DFT results

At the DD-RSH-CAM level, indium incorporated on the zirconium sublattice (In_Zr) in ferroelectric orthorhombic ZrO2 (1 in 8) (remark: doubtful: the result may owe much to the strain of another method's geometry) shows a theoretical largest energy gap near the Fermi level of 4.385 eV, a theoretical HOMO-LUMO gap of 1.882 eV and a largest on-site spin moment of 0.776 Bohr magnetons. In the lab, undoped ZrO2 (phase not stated) shows a band gap of 5.8 eV.

At the HSE06 level, bismuth incorporated on the tantalum sublattice (Bi_Ta) in pyrochlore Ca2Ta2O7 (1 in 8) (remark: doubtful) shows a theoretical largest energy gap near the Fermi level of 2.175 eV.

According to PBEsol, tellurium incorporated on the iodine sublattice (Te_I) in CsH2SI (space group P2_1/m, No. 11) (1 in 6) has a theoretical largest energy gap near the Fermi level of 2.690 eV and a theoretical HOMO-LUMO gap of 0.048 eV.

According to HSE06, a neutral hydrogen interstitial defect (H_i) in InGa4N5 (space group Cm, No. 8) (30-atom cell) has a theoretical largest energy gap near the Fermi level of 2.074 eV and a theoretical HOMO-LUMO gap of 0.000 eV. Measurements on InGa4N5 (alloy, P63mc) find a band gap of 2.58 eV (film, 51 nm, band-edge photoluminescence peak).

According to WC, chlorine incorporated on the oxygen sublattice (Cl_O) (5-fold site) in Rb2Sb2Al2O7 (space group P-3m1, No. 164) (1 in 14) has a theoretical largest energy gap near the Fermi level of 1.991 eV and a theoretical HOMO-LUMO gap of 0.441 eV.

At the rVV10 level, GaS (space group R-3m, No. 166) shows a theoretical largest energy gap near the Fermi level of 1.018 eV and a theoretical HOMO-LUMO gap of 1.018 eV. In the lab, GaS (3-layer polytype, R-3m) shows a band gap of 2.55 eV (film, room-temperature photoluminescence).

At the LDA level, selenium incorporated on the tellurium sublattice (Se_Te) (site 1 of 2) in CdZn3S2Te2 (space group P3m1, No. 156) (1 in 8) shows a theoretical largest energy gap near the Fermi level of 0.252 eV and a theoretical HOMO-LUMO gap of 0.252 eV.

According to PBEsol, BeGaAlSe4 (space group I-4, No. 82) has a theoretical largest energy gap near the Fermi level of 1.768 eV and a theoretical HOMO-LUMO gap of 1.768 eV.

At the HSE06 level, Ba2La2ZnW2O12 (space group R-3) shows a theoretical largest energy gap near the Fermi level of 4.752 eV and a theoretical HOMO-LUMO gap of 4.752 eV. Measurements on it find a band gap of 3.75 eV (powder, diffuse reflectance).

According to HSE06, Tl substituting for Ge in hexagonal GeSb4Te7 (space group P-3m1) (1 in 4) has a theoretical largest energy gap near the Fermi level of 0.405 eV and a theoretical HOMO-LUMO gap of 0.000 eV. Experimentally, GeSb4Te7 (amorphous) has an optical gap of 0.5 eV (film, optical transmission).

According to HSEsol, CaMgGe (space group P4/nmm) has a theoretical largest energy gap near the Fermi level of 0.539 eV and a theoretical HOMO-LUMO gap of 0.539 eV.

According to r2SCANh, calcium incorporated on the lanthanum sublattice (Ca_La) (7-fold site) in La5YO9 (space group P31m, No. 157) (1 in 10) has a theoretical largest energy gap near the Fermi level of 4.799 eV, a total spin magnetic moment of the cell of 1 Bohr magnetons and a largest on-site spin moment of 0.137 Bohr magnetons.

According to SCAN+rVV10, Mg3HgTe4 (space group P-43m, No. 215) has a theoretical largest energy gap near the Fermi level of 1.317 eV and a theoretical HOMO-LUMO gap of 1.317 eV.

According to PBEsol+D3, silicon incorporated on the gallium sublattice (Si_Ga) in GaAl3As2Sb2 (space group P-4m2, No. 115) (1 in 4) has a theoretical largest energy gap near the Fermi level of 0.636 eV and a theoretical HOMO-LUMO gap of 0.000 eV.

According to HSE06, a neutral gallium antisite on the nickel site (Ga_Ni) in NiGaAlO4 (space group Imma, No. 74) (28-atom cell) (remark: not the ground state; doubtful: the moment doesn't fit the electron count, so bands are partly filled on this k-mesh) has a theoretical largest energy gap near the Fermi level of 3.107 eV, a theoretical HOMO-LUMO gap of 0.000 eV, a total spin magnetic moment of the cell of 5.5 Bohr magnetons and a largest on-site spin moment of 1.658 Bohr magnetons.

At the r²SCAN level, zinc incorporated on the silicon sublattice (Zn_Si) (site 1 of 2) in coesite (SiO2) (space group C2/c, No. 15) (1 in 8) shows a theoretical largest energy gap near the Fermi level of 5.108 eV and a theoretical HOMO-LUMO gap of 0.119 eV. Experimentally, undoped SiO2 (amorphous) has a band gap of 8.9 eV (approximate).

According to B3PW91, tellurium incorporated on the silicon sublattice (Te_Si) in chalcopyrite ZnSiAs2 (space group I-42d, No. 122) (1 in 10) has a theoretical largest energy gap near the Fermi level of 1.219 eV and a theoretical HOMO-LUMO gap of 1.219 eV. Experimentally, undoped ZnSiAs2 (I-42d) has a band gap of 1.7 eV.

At the PBEsol level, phosphorus incorporated on the arsenic sublattice (P_As) in H2CuFe2As2O10 (space group P-1, No. 2) (1 in 4) (remark: not the ground state; doubtful) shows a theoretical largest energy gap near the Fermi level of 0.574 eV and a theoretical HOMO-LUMO gap of 0.574 eV.

At the vdW-DF2 level, BaLa2S4 (space group I-42d, No. 122) shows a theoretical largest energy gap near the Fermi level of 2.193 eV and a theoretical HOMO-LUMO gap of 2.193 eV.

At the HSE06 level, InAl2Sb3 (space group Cc, No. 9) shows a theoretical largest energy gap near the Fermi level of 1.518 eV and a theoretical HOMO-LUMO gap of 1.518 eV.

At the HISS level, a Re-on-Sn substitution in columbite-type tin dioxide (1 in 8) (remark: doubtful) shows a theoretical largest energy gap near the Fermi level of 2.577 eV. As measured, SnO2 (Pbcn) has a band gap of 3.74 eV (film, optical transmission).

At the HSE06 level, germanium incorporated on the phosphorus sublattice (Ge_P) in LiZnPO4 (space group I-4, No. 82) (1 in 5) shows a theoretical largest energy gap near the Fermi level of 4.960 eV, a theoretical HOMO-LUMO gap of 0.374 eV, a total spin magnetic moment of the cell of 1 Bohr magnetons and a largest on-site spin moment of 0.210 Bohr magnetons.

According to HSE06, antimony incorporated on the selenium sublattice (Sb_Se) (site 4 of 6) in CaAsSe3 (space group P1, No. 1) (1 in 18) has a theoretical largest energy gap near the Fermi level of 0.803 eV and a theoretical HOMO-LUMO gap of 0.000 eV.

At the HSE06 level, a neutral copper interstitial defect (Cu_i) in Sr2CdO3 (space group Immm, No. 71) (30-atom cell) shows a theoretical largest energy gap near the Fermi level of 2.981 eV and a theoretical HOMO-LUMO gap of 0.000 eV.

According to r2SCANh, Rb2CaBr4 (space group C2/m, No. 12) has a theoretical largest energy gap near the Fermi level of 5.475 eV and a theoretical HOMO-LUMO gap of 5.475 eV.

At the PBE0 level, a neutral Te interstitial in Ge8SSe6Te (space group P1) (32-atom cell) (remark: doubtful) shows a theoretical largest energy gap near the Fermi level of 0.860 eV and a theoretical HOMO-LUMO gap of 0.860 eV.

At the HISS level, aluminum incorporated on the indium sublattice (Al_In) (6-fold site) in brownmillerite Sr2In2O5 (space group Ima2, No. 46) (1 in 8) shows a theoretical largest energy gap near the Fermi level of 3.487 eV and a theoretical HOMO-LUMO gap of 3.487 eV.

At the vdW-DF3-opt1 level, Al3BP3As (space group Pmm2) shows a theoretical largest energy gap near the Fermi level of 0.763 eV and a theoretical HOMO-LUMO gap of 0.763 eV.

At the HSE06 level, a neutral S vacancy (site 1 of 6) in Hg4S3Se (space group P3m1) (48-atom cell) shows a theoretical largest energy gap near the Fermi level of 0.557 eV and a theoretical HOMO-LUMO gap of 0.557 eV.

At the r2SCAN0 level, a neutral selenium antisite on the sulfur site (Se_S) in Hg4SSe3 (space group Pmm2, No. 25) (32-atom cell) shows a theoretical largest energy gap near the Fermi level of 0.846 eV and a theoretical HOMO-LUMO gap of 0.846 eV.

According to SCAN+rVV10, the neutral nickel vacancy (V_Ni) in RbNiBr3 (space group P6_3/mmc, No. 194) (30-atom cell) (remark: not the ground state) has a theoretical largest energy gap near the Fermi level of 1.583 eV and a theoretical HOMO-LUMO gap of 0.019 eV.

According to HSE06, oxygen incorporated on the sulfur sublattice (O_S) (next to 5 Ag) in Ba2LaAg5S6 (space group C2/m, No. 12) (1 in 12) has a theoretical largest energy gap near the Fermi level of 2.329 eV and a theoretical HOMO-LUMO gap of 2.329 eV.